Computed values

| Compound | Symmetry | Case | Method | Cell volume per atom [Å³/atom] | expt. |
|---|---|---|---|---|---|
| chalcopyrite magnesium silicon diphosphide | - | +1.6% uniaxial strain along [001] | DFT-PBE | 21.3 | unstrained MgSiP2 (I-42d): volume = 20.65 Å³/atom (diffraction) |
| ordered Zr0.5Hf0.5O2 | P-4m2 | - | DFT-PBEsol | 11.0 | - |
| Ge1 Si5 | P3m1 | - | DFT-r2SCAN | 20.5 | - |
| Hf2Si | R-3m | - | rev-vdW-DF2 | 20.7 | - |
| Ag1 In5 Te8 | C2 | at 1 GPa | DFT-PBEsol | 33.0 | - |
| C1 N4 Nb2 Ti3 | R3m | +1% uniaxial strain along [0001] | DFT-PBEsol | 9.9 | - |
| S8 Ti5 | C2/m | - | DFT-PBE | 18.3 | - |
| β-tridymite silicon(IV) oxide | P63/mmc | -0.8% biaxial strain in the (10-10) plane | DFT-r2SCAN | 16.8 | unstrained SiO2 (P63/mmc): volume = 15.23 Å³/atom (diffraction) |